With GGA-PBE, we obtain for omega-phase zirconium a cell volume per atom of 23.1 Å³ per atom. In experiments on Zr (Im-3m), the volume is 23.72 Å³/atom (diffraction).
With HSE06 hybrid DFT, we obtain for InAgGe₂O₆ (R3̄) a theoretical VBM–CBM gap of 2.83 eV.
With MACE-MPA-0 (machine-learned potential), we obtain for TiTa3Co8 (P3m1) (-1.5% uniaxial strain along [0001]) a cell volume per atom of 12.6 Å³ per atom.
With SevenNet-l3i5+D3(BJ) (machine-learned potential), we obtain for lutetium orthotantalate (P4̄m2) an E_form of -3.17 eV/atom.